Calculated properties

r2SCAN predicts that V2Cr3Si in P-3m1 has a largest atomic magnetic moment of 2.32 μ_B, a magnetization of 0.34 T and a modulus of the electron spin polarization P(EF) of 39 %.
r²SCAN+rVV10 gives Ta3Te5 in C2/m a largest atomic magnetic moment of 0.55 μ_B, a magnetization of 0.00 T, a modulus of the electron spin polarization P(EF) of 0.00 % and an E(lowest non-FM order) − E(FM) of -14 meV per magnetic atom.
r2SCAN gives Ba3Mn3O7 in Cc a largest atomic magnetic moment of 3.56 μ_B, a magnetization of 0.00 T and an E(lowest non-FM order) − E(FM) of -114.6 meV per magnetic atom.
r2SCAN predicts that TiMo6Co in R-3m has a largest atomic magnetic moment of 1.71 μ_B, a magnetization of 0.16 T, a modulus of the electron spin polarization P(EF) of 7 % and an E(lowest non-FM order) − E(FM) of 46 meV per magnetic atom.
r2SCAN predicts that CuHfVO5 in P-1 has a largest atomic magnetic moment of 0.76 μ_B, a magnetization of 0.00 T, a modulus of the electron spin polarization P(EF) of 100 % and an E(lowest non-FM order) − E(FM) of -28 meV per magnetic atom.
r2SCAN gives MnSc2S4 in Imma a largest atomic magnetic moment of 4.34 μ_B, a magnetization of 0.00 T and an E(lowest non-FM order) − E(FM) of -6 meV per magnetic atom. Measurements on MnSc2S4 (cubic spinel, Fd-3m) find an ordered moment of 5.27 μB (single crystal, for Mn, 1.38 K, single-crystal neutron diffraction refinement).
r2SCAN predicts that Na4MgTi4Te9 in P3m1 has a largest atomic magnetic moment of 0.96 μ_B, a magnetization of 0.00 T, a modulus of the electron spin polarization P(EF) of 38 % and an E(lowest non-FM order) − E(FM) of -13 meV per magnetic atom.
r²SCAN+U predicts that MnCrOF2 in P2/m has a largest atomic magnetic moment of 4.19 μ_B, a magnetization of 0.00 T and an E(lowest non-FM order) − E(FM) of -104 meV per magnetic atom.